DFT results

Crystal & Space group & Case & experiment & Theory & Average volume per atom [Å³ per atom] \\
\hline
KAg2PO3S & Cm & - & - & r²SCAN & 16 \\
Cs₂AgCl & Cmcm & - & - & PET-MAD-S 1.6 (machine-learned potential) & 44 \\
ordered InP₀.₈As₀.₂ & Imm2 & - & - & GFN1-xTB (tight binding) & 27 \\
CsPbI₃ & Cmcm & - & CsPbI3 (Pnma): volume = 44.51 Å³/atom (295 K, diffraction) & PBEsol & 44 \\
AuCNS & Pnnm & - & - & r²SCAN & 19 \\
Ga3GeCN3 & Pm & at 3 GPa & - & r²SCAN & 11 \\
ordered PdIn₀.₅Al₀.₅ & P4/mmm & - & - & PBEsol & 16 \\
Sn₄Te₅ & I4/m & - & - & MACE-MPA-0 (machine-learned potential) & 33 \\
Ti₂Bi & I4/mmm & - & - & HSE06 & 20 \\
wurtzite GaN & - & +2.4% uniaxial strain parallel to [11̄00] & unstrained GaN (P63mc): volume = 11.52 Å³/atom (diffraction) & GFN1-xTB (tight binding) & 13 \\
InAl3P3Bi & P3m1 & at 3 GPa & - & N12 & 23 \\
RbCl₂F & P4/mmm & - & - & B3LYP & 29 \\